Computed values

We ran hybrid DFT (HSE06) on Si (P42/mnm) and found that its ρ is 2.038 g/cm³, its avg. NN distance r_NN is 2.357 Å, its a is 5.354 Å, its c-axis length is 9.577 Å and its shortest Si nearest-neighbor distance is 2.357 Å. As measured, Si (Fd-3m) has a density of 2.3 g/cm³ (298 K, rounded value).

We ran MACE-MPA-0 (machine-learned potential) on the Ti-Rh compound Ti₅Rh (C2/m, no. 12) and found that its lowest q = 0 optical phonon frequency ν_opt (minus sign if imaginary) is 95.54 cm⁻¹.

We ran DFT-PBEsol on the Ru-Co-Ni compound Ru₆CoNi₃ (P4mm, no. 99) (ε_biax = -3.6% in the (001) plane) and found that its a is 2.504 Å, its c-axis length is 18.82 Å, its ρ is 11.84 g/cm³, its avg. NN distance r_NN is 2.504 Å, its shortest Ni–neighbor distance in the first coordination shell is 2.504 Å and its first-shell Ni bond distance (max.) is 2.583 Å.

We ran DFT (r2SCAN) on α-manganese(III) oxide (Ia-3, no. 206) and found that its maximum atom-resolved spin moment is 3.568 μ_B. As measured, Mn2O3 (Pbca) has an ordered moment of 3.3 μB (for Mn, 2 K, neutron powder diffraction).

When the Nb-Mo-Ni compound Nb₃Mo₃Ni₂ (P4mm, no. 99) is calculated with DFT (LDA), the mean atomic volume is 14.7 Å³/atom.

When C₁₈H₁₀O₄ (P-1, no. 2) is calculated with r2SCAN+D3(BJ), the a is 6.861 Å, the cell length b is 7.007 Å, the c-axis length is 7.606 Å, the ρ is 1.544 g/cm³ and the avg. NN distance r_NN is 1.172 Å.

We ran hybrid DFT (HSE06) on AuBi₂CuO₂Se₂ (P-4m2, no. 115) and found that its effective mass of electrons is 0.20 m_0.

When 2H-VTe2 (P63/mmc) is calculated with r2SCAN+D3(BJ), the mean atomic volume is 25.9 Å³/atom. When VTe2 (C2/m) is measured, the volume is 24.47 Å³/atom (diffraction).

When ordered Sr₀.₅Ca₀.₅S₂ (C2/m, no. 12) is calculated with PBEsol+D3(BJ) (remark: doubtful: it includes the strain energy of another functional's geometry), the formation energy is -1.50 eV/atom.

When hafnium zirconium vanadium telluride (HfZr₂VTe₈) (P2/m, no. 10) is calculated with r2SCAN+D3(BJ), the a is 6.806 Å, the cell length b is 3.903 Å, the c-axis length is 13.29 Å, the ρ is 6.738 g/cm³, the avg. NN distance r_NN is 2.841 Å and the interaxial angle β in the conventional cell is 90.02 deg.

When tungsten mononitride (WN) (P6₃mc, no. 186) (+1.6% biaxial strain in (0001), no Poisson relaxation) is calculated with DFT (r2SCAN), the avg. NN distance r_NN is 2.185 Å, the shortest N–neighbor distance in the first coordination shell is 2.166 Å and the first-shell N bond distance (max.) is 2.258 Å.

We ran PBEsol+SOC on Co4CuIn (F-43m) and found that its net magnetization is 1.01 μB/atom.

When AsIn₃N₂ (I4/mmm, no. 139) is calculated with AM05, the mean atomic volume is 16.3 Å³/atom.

When Mo₃S₂Se₄Te₂Ti (P3m1, no. 156) is calculated with GAM (remark: doubtful: it includes the strain energy of another functional's geometry), the formation energy is -0.26 eV/atom.

When bismuth telluride (Bi₂Te₃) (R-3m, no. 166) is calculated with DFT (r2SCAN), the computed energy band gap is 0.00 eV. When it is measured, the band gap is 0.15 eV (300 K).

We ran DFT-PBEsol on Mg₂O₈Sb₂Sr (R-3, no. 148) and found that its harmonic average of the effective mass of holes over crystal directions is 2.497 m_0.